Computed values

When tetragonal Pb2TlF5 (No. 139) is calculated with rev-vdW-DF2, the ΔHf is -2.23 eV/atom. We ran TM on Mg2Pt9Ni (P4/mmm) and found that its ΔHf is -0.38 eV/atom. When Ce2Pt4ZnSn3 (P-4m2) is calculated with DFT-r2SCAN (remark: doubtful: it includes the strain energy of another functional's geometry), the ΔHf is -0.83 eV/atom. When orthorhombic SnCu2Sb (No. 38) is calculated with PET-OMat-S (machine-learned potential), the ΔHf is 0.06 eV/atom. We ran DFT-PBEsol on hexagonal VMgN2 (No. 194) and found that its ΔHf is -1.11 eV/atom. We ran optB88-vdW on monoclinic Au3Cu3Pt2 (No. 10) (P2/m ordering, 67% unlike pairs) and found that its ΔHf is -0.08 eV/atom. When tetragonal ordered CuS0.25Te0.75 (No. 99) is calculated with rev-vdW-DF2, the ΔHf is -0.09 eV/atom. When tetragonal IrMo3V4 (No. 123) is calculated with DFT-r2SCAN, the ΔHf is -0.24 eV/atom. When rhombohedral Ir2Ag3Ti3 (No. 166) is calculated with BLYP (remark: doubtful: it includes the strain energy of another functional's geometry), the ΔHf is -0.05 eV/atom. When tetragonal AlCuZr4 (No. 123) is calculated with AM05 (remark: doubtful: it includes the strain energy of another functional's geometry), the ΔHf is -0.19 eV/atom. When URuSb2 (P4/nmm) is calculated with BEEF-vdW (remark: doubtful), the ΔHf is -0.38 eV/atom. We ran PET-OMAD-S (machine-learned potential) on trigonal In6N5As (No. 157) and found that its ΔHf is 0.03 eV/atom. When tetragonal SnIn3Ni12 (No. 123) is calculated with SevenNet-l3i5 (machine-learned potential), the ΔHf is -0.11 eV/atom. When MnFeCo2Ni6 (P21/m) is calculated with SevenNet-l3i5 (machine-learned potential), the ΔHf is -0.04 eV/atom. We ran r2SCAN+rVV10 on rhombohedral Ni3Co3Ru (No. 160) (remark: doubtful: it includes the strain energy of another functional's geometry) and found that its ΔHf is 0.11 eV/atom. We ran SevenNet-l3i5 (machine-learned potential) on orthorhombic CrNb3RuN5 (No. 44) and found that its ΔHf is -0.52 eV/atom. When tetragonal strontium hafnium oxide (No. 99) is calculated with DFT-PBEsol, the ΔHf is -3.47 eV/atom. Experiment gives SrHfO3 (Pnma) a formation enthalpy of -1784 kJ/mol, or -3.697 eV/atom (298 K, Kubaschewski's thermochemical tables). We ran PET-OMat-S (machine-learned potential) on tetragonal V2Nb5 (No. 139) and found that its ΔHf is 0.05 eV/atom. We ran mBEEF on orthorhombic InCuNi2 (No. 59) and found that its ΔHf is -0.07 eV/atom. When La2Hf2SiO9 (C2/m) is calculated with DFT-r2SCAN, the ΔHf is -3.73 eV/atom. We ran DFT-PBEsol on Fe2Ru2Pt4Ni5 (Cm) and found that its ΔHf is 0.01 eV/atom. We ran optB88-vdW on trigonal Mo2ZrSiC4 (No. 156) (remark: doubtful: it includes the strain energy of another functional's geometry) and found that its ΔHf is 0.02 eV/atom. When orthorhombic TaK3SeTe3 (No. 36) (Cm ordering, 39% unlike pairs) is calculated with DFT-HSE06, the ΔHf is -0.98 eV/atom. We ran DFT (LDA) on orthorhombic SnAu2Sb (No. 26) (remark: doubtful: it includes the strain energy of another functional's geometry) and found that its ΔHf is -0.03 eV/atom.